Q: What does r²SCANh give for Ba2InSbSe5 [Cmc21] (on the r2SCAN+rVV10 structure)?
A: The computed bandgap energy is 1.59 eV.
Experimentally, it has a band gap of 1.92 eV (powder).

Q: What does r²SCAN+D3 give for BaZnOS [Cmcm]?
A: The formation energy is -2.09 eV per atom.

Q: What does PBE0 give for pyrite-type platinum diarsenide?
A: The computed direct band gap is 2.06 eV.

Task: estimate the BEEF-vdW result for C15 ZrMo2 [Fd-3m].
Answer: cell volume per atom 18.4 Å³ per atom
In experiments on it, the volume is 18.36 Å³/atom (diffraction).

Q: What does AM05 give for Ag2GeS3 [Cmc21]?
A: The cell parameter a is 11.742 Å, the unit cell dimension b is 6.915 Å and the unit-cell parameter c is 6.449 Å.
Measurements on it find a = 11.788, b = 7.075, c = 6.343 Å (300 K, synchrotron powder XRD, on the paper's own axes).

Task: estimate the r²SCANh result for L21 Rh2MnGe.
Answer: cell parameter a 6.029 Å
In experiments on Rh2MnGe (Fm-3m), a = 5.993 Å (L21, 298 K).

Task: estimate the MACE-MPA-0 (a learned potential that was trained on PBE), at its own relaxed structure and not DFT's result for B2 rhodium aluminide [Pm-3m].
Answer: formation energy -1.10 eV per atom
In the lab, it shows a formation enthalpy of -212.7 kJ/mol (powder, direct synthesis calorimetry).

Task: estimate the DFT-LDA result for delafossite palladium cobaltate [R-3m].
Answer: G_iso 97.8 GPa, isotropic modulus of elasticity E 260 GPa, isotropic Poisson's ratio 0.331, single-crystal elastic constant C11 369 GPa, single-crystal elastic constant C12 156 GPa and single-crystal elastic constant C13 177 GPa

Task: estimate the LAK result for BaGa4Se7 [Pc].
Answer: computed direct band gap 2.28 eV
As measured, it has a band gap of 2.73 eV.

Task: estimate the HSE06+D3 result for dicalcium magnesium disilicate [P-421m] (remark: of the electrons alone, at long wavelengths).
Answer: refractive index n 1.63 and linear birefringence 0.00863
Measurements on Ca2MgSi2O7 (P-421m) find a refractive index of 1.63 (akermanite, at 589 nm, single value for birefringent crystal) and a size of the birefringence of 0.008 (åkermanite).

Task: estimate the BLYP result for L21 Ni2HfGa.
Answer: cell volume per atom 14.7 Å³ per atom
In the lab, it shows a volume of 13.81 Å³/atom (diffraction).

Q: What does SCAN give for perovskite potassium magnesium fluoride [Pm-3m]?
A: The formation energy is -3.62 eV per atom.